Sc3Ir4Zn (110) surface (P4/mmm, #123), top layer Sc3Ir4Zn, then Sc3Ir4Zn by DFT (r2SCAN) → mean of the two principal surface stresses (tension positive) 3.0 N/m
GaAl3O6 (100) surface (P-1, #2), top layer 2 O, then 2 Al, from the bulk band edges by hybrid DFT (HSE06) → EA 3.42 eV
C6H4Cl2CuN2S (010) surface (P2_1/m, #11), top layer Cl, then Cu, from the bulk band edges by r²SCAN+rVV10 → EA 5.62 eV
Ba3SiO5 (I4/mcm, #140), O_i defect, in the growth regime where the defect forms most readily by r²SCAN with HSE06 band edges (remark: further charges may be stable) → midgap formation energy 1.22 eV
fcc Pt, vacancy-assisted diffusion of substitutional zinc on platinum sites by DFT (r2SCAN) → E_m (3D) 1.24 eV, maximum E_saddle among steps that move the dopant 0.53 eV, activation energy for diffusion 1.85 eV, vacancy formation energy 0.58 eV, dopant–vacancy binding energy (positive for a bound pair) -0.04 eV
zincblende GaP, aluminum diffusing interstitially, singly positive by hybrid DFT (HSE06) → E_m (3D) 1.32 eV
Cd2Sn2Sb3P (110) surface (C2, #5), top layer Sb, then Sn by r²SCAN+rVV10 → electron work function 4.87 eV
NiSb2F8 (11-1) surface (C2/c, #15), top layer a half-occupied layer of F, then Sb by r²SCAN+U → surface energy per unit area 0.19 J/m^2
K3NbSe4 (Pnma, #62), Mn_Nb defect by r²SCAN+rVV10 with HSE06 band edges (remark: further charges may be stable) → FWHM at 300 K of the luminescence from hole capture by a centre of charge -1 0.41 eV
Na2CeSb2S6 (C2/m, #12), N_S defect, Wyckoff site 8j, x = 0.24, y = 0.17, z = 0.73, optimal growth conditions for forming the defect by r²SCAN+rVV10 with HSE06 band edges (remark: further charges may be stable) → midgap formation energy 2.76 eV
GeS (P4/nmm), (101) surface, ending in S over Ge, from the bulk band edges by r²SCAN+rVV10 → EA 4.13 eV; vs measured: GeS (Pnma): electron affinity = 4.11 eV (photoemission ionisation energy minus band gap)
MgCd2ZnTe4 (001) surface (I-4, #82), top layer Cd (out of MgCd), then 2 Te, from the bulk band edges by r²SCAN+rVV10 → EA 3.67 eV
SnRuTe (010) surface (P2_1/c, #14), top layer Sn, then Te, from the bulk band edges by hybrid DFT (HSE06) → VBM depth below vacuum 5.25 eV
Ca9CdO10 (C2/m, #12), F_O defect, Wyckoff 8j, x = 0.25, y = 0.1, z = 0.25 by r²SCAN with HSE06 band edges → number of unpaired electrons per defect of charge +1 0.00, number of unpaired electrons per defect of charge 0 1, number of unpaired electrons per defect of charge -1 0.00
Tc3Se4I (P2_1/c, #14), V_I defect by r²SCAN+rVV10 with HSE06 band edges → number of unpaired electrons per defect of charge +1 0.00, number of unpaired electrons per defect of charge 0 1, number of unpaired electrons per defect of charge -1 2
BaTe2F10 (C2/c), (100) surface, ending in F over F and Te, from the bulk band edges by r²SCAN+rVV10 → EA 2.11 eV